crystal & symmetry & theory & cell volume per atom [Å³ per atom] & experiment \\
\hline
KZn4(BO3)3 & P2/c & vdW-DF3-opt2 & 12.6 & volume 12.70 Å³/atom (diffraction) \\
Sr2PbO4-type SnCd$_{2}$O$_{4}$ & - & vdW-DF3-opt2 & 12.8 & volume 12.51 Å³/atom (diffraction) \\